Calculated properties

ordered Ge1.5Si1.5N4 (P-6, hexagonal), at p = 10 GPa by HSEsol → calculated band gap 4.85 eV
indium(II) telluride (P63/mmc, hexagonal) by r2SCAN+rVV10+SOC → calculated band gap 0.56 eV; vs observed: InTe (P63/mmc): band gap 1.8 eV (film, 2 layers, scanning tunnelling spectroscopy)
Ta3Nb3C2N4 (P-3m1, trigonal) by rSCAN → calculated band gap 0.00 eV
SnSSe, 2D sheet, +3% in-plane biaxial strain by HSE06@PBE → calculated band gap 1.65 eV